DFT results

| crystal | symmetry | method | atomic volume [Å³/atom] | measured |
|---|---|---|---|---|
| rock salt lead selenide | Fm-3m | rVV10 | 30.4 | volume 28.71 Å³/atom (diffraction) |